Calculated properties

We ran DFT (r2SCAN) on hexagonal Sc3In (P63/mmc) (remark: without LO-TO splitting) and found that its highest zone-center phonon is 247 cm-1.
We ran DFT (PBEsol) on Ag3 Ba2 Li1 Y2 (#107) and found that its lowest optical phonon at the zone centre (negative if imaginary) is 45.86 cm⁻¹.
When Al1 As2 In5 P4 (#156) (+0.8% biaxial strain in the (0001) plane) is calculated with hybrid DFT (HSE06), the theoretical band gap is 1.23 eV.
We ran DFT (PBEsol) on Ag3 Au1 C4 N4 S4 (#6) and found that its formation energy is 0.32 eV/atom.
When HfTi3Mo2Pt2 (I4mm) (+2.4% biaxial strain in the (110) plane) is calculated with DFT (r2SCAN), the lattice constant a is 4.551 Å, the lattice constant c is 12.86 Å, the density is 11.29 g/cm³, the mean distance to the nearest neighbour is 2.754 Å, the shortest distance from Ti to its first shell of neighbours is 2.714 Å and the longest distance from Ti to its first shell of neighbours is 3.357 Å.
We ran GFN1-xTB (tight binding) on wurtzite BP (P63mc) (-1.6% uniaxial strain along [11-20]) and found that its volume is 11.8 Å³/atom. Experimentally, unstrained BP (F-43m) has a volume of 11.68 Å³/atom (diffraction).
When As1 Br6 Li2 Na1 (#148) is calculated with DFT (r2SCAN), the static dielectric constant is 13.7.
We ran hybrid DFT (HSE06) on Hf1 S1 Se3 Ti1 (#5) (remark: doubtful: it includes the strain energy of another functional's geometry) and found that its energy of mixing from HfTiS4 and HfTiSe4 in the C2/c structure is 3.318 meV/atom.